Simulation summary

Calculations on La4 O4 S3 in Amm2, no. 38 with r2SCAN yield a formation energy per atom of -3.2 eV atom⁻¹.

With r2SCAN, we obtain for Al1 Cd1 Sb1 Te1 in R3m, no. 160 a magnetic moment per atom of 0.0 μ_B/atom.

With rev-vdW-DF2, we obtain for Ga1 Ge1 Sr1 in P6_3/mmc, no. 194 a crystal density of 5.11 g/cm³, a ΔE vs. competing phases of -17 meV atom⁻¹ and a DOS(EF) of 0.33 per eV per atom.

Calculations on RuPt3 in P4/mmm with r²SCAN, from the Fermi surface yield a direction-averaged plasma frequency of 6.94 eV.

Calculations on Cu1 Ge1 Zr4 in I422, no. 97 with linear response in r²SCAN yield an electron-phonon coupling constant λ of 0.84.

Calculations on a (110)-oriented Ge8 Pd21 surface in I4_1/a, no. 88 with r²SCAN+rVV10 yield a surface formation energy of 1.8 J m⁻².

With r²SCAN, from the optical spectrum, we obtain for Cu1 Hf4 Pd1 in P4/mmm, no. 123 a ħω_p (Drude) of 3.60 eV.

With r²SCAN+U, we obtain for Ca2CoTaO6 in P21/m a bulk elastic modulus of 172 GPa.

With r2SCAN, we obtain for indium(III) nitride (InN) a magnetic moment per atom of 0.0 μ_B/atom.

With r²SCAN+rVV10, we obtain for a (010)-oriented Cu5 Si2 surface in Cmcm, no. 63 a surface formation energy of 1.4 J m⁻².

With r²SCANh, we obtain for Mg14CdZnO16 in P4/mmm a magnetic moment per atom of 0.0 μ_B/atom.

With r2SCAN, we obtain for ordered LaI1.5Cl1.5 in Cm, no. 8 a crystal density of 4.58 g/cm³, a ΔE vs. competing phases of 40 meV atom⁻¹ and a cohesive energy of 4.19 eV atom⁻¹.

With r2SCAN, we obtain for a (102)-oriented Ag1 Ga1 Mg2 S4 surface in I-42m, no. 121 a VBM depth below vacuum of 5.9 eV.

With a photodiode's simulation (drift-diffusion, with HSE06's gap and AMSET on r²SCAN's bands), we obtain for LiScW2O8 in C2/c a photodetector bandwidth of 0.71 GHz, an efficiency-bandwidth product of 0.71 GHz, a photodiode saturation current density of 98.1 A/cm² and a quantum efficiency at a wavelength of 193 nm of 100 %.

With r2SCAN, we obtain for Co23 Zr6 in Fm-3m, no. 225 a largest atomic magnetic moment of 2.15 Bohr magnetons, a saturation magnetisation μ_0M_s of 1.02 T, a Fermi-level spin polarization magnitude of 23 % and an energy of the lowest non-ferromagnetic order relative to the ferromagnetic state of 54 meV per magnetic atom.

Calculations on In2 O1 Y4 in I4/mmm, no. 139 with r2SCAN yield an average C_abs/V of a small sphere in water (λ = 400–700 nm) of 23.5 μm² per μm³.

With HSE06, we obtain for defect chalcopyrite cadmium thioaluminate in I-4, no. 82 a theoretical direct gap Eg^dir of 4.08 eV. In experiments on it, the band gap is 3.82 eV (single crystal, 295 K, transmittance and reflectance).

With HSE06, we obtain for Cu2 S2 Se2 Si1 Zn1 in P1, no. 1 a theoretical band gap Eg of 2.4 eV.

Calculations on Pb2PoTe in R-3m with r²SCAN+rVV10 yield a crystal density of 8.86 g/cm³, a ΔE vs. competing phases of 3 meV atom⁻¹ and a cohesive energy of 3.20 eV atom⁻¹.

With r²SCAN0, we obtain for pyrochlore Y2Hf2O7 in Fd-3m a static dielectric constant κ of 30.

With r2SCAN, we obtain for O1 Se1 Zr1 in P2_13, no. 198 a formation energy per atom of -2.6 eV atom⁻¹.

With r2SCAN, we obtain for SrZn2Sb2 in I4/mmm a current spin polarisation (positive for majority spin) of 0.00 %, an ωp,min over all directions of 0.60 eV, a plasma frequency maximized over polarization directions of 0.63 eV, a ρ0λ of 511.7 10⁻¹⁶ Ω m², a minimum ρλ over the transport axes of 478.4 10⁻¹⁶ Ω m² and a (ρλ)_max (worst axis) of 530.2 10⁻¹⁶ Ω m².

Calculations on ZnSnSbP in I212121 with r²SCAN+rVV10 yield a formation energy per atom of -0.1 eV atom⁻¹.

With r2SCAN, we obtain for Fe1 Mg1 O4 in P2/c, no. 13 a crystal density of 4.07 g/cm³, a ΔE vs. competing phases of 174 meV atom⁻¹ and a cohesive energy of 4.49 eV atom⁻¹.